Within DFT-PBEsol, delafossite CoPdO2 is found to have an a of 2.814 Å, a unit cell dimension c of 17.69 Å, a crystallographic density Dx of 8.101 g cm⁻³, an average nearest-neighbor distance ⟨dNN⟩ of 1.912 Å and a separation of the closest pair of atoms of 1.884 Å. In the lab, CoPdO2 (R-3m) shows a = 2.83, c = 17.73 Å (3R delafossite, 300 K).
Within PBE+D3(BJ), L-SbOF (space group Pnma) is found to have an a of 8.714 Å, a b lattice parameter of 4.144 Å and a unit cell dimension c of 5.503 Å. As measured, it has a = 8.873, b = 4.099, c = 5.483 Å (diffraction, on the paper's own axes).
Substitutional Ge on the Si site (GeSi) in AlB2-type YSi2 (Ge doping level: 25%) was studied in DFT-PBEsol, where its a equals 4.150 Å, its unit cell dimension c equals 3.872 Å, its mean distance between the dopant and its 3 nearest neighbours equals 2.396 Å and its relative change in volume per atom equals 3.338 %.
Substitutional P on the S site (PS) in Pt2STe2Se (space group P3m1, No. 156) (1 in every 4 substituted) was studied in PBE+D3(BJ), where its a equals 3.873 Å, its unit cell dimension c equals 9.592 Å, its mean distance between the dopant and its 3 nearest neighbours equals 2.479 Å and its relative change in volume per atom equals -0.286 %.